Q: What does HSE06@PBE give for tetragonal LaOBiS2 (+0.75% [110] uniaxial strain)?
A: The calculated band gap is 1.28 eV.
Measurements on unstrained LaOBiS2 (tetragonal layered, CeOBiS2 type, P4/nmm) find a band gap of 1.0 eV (powder, diffuse reflectance).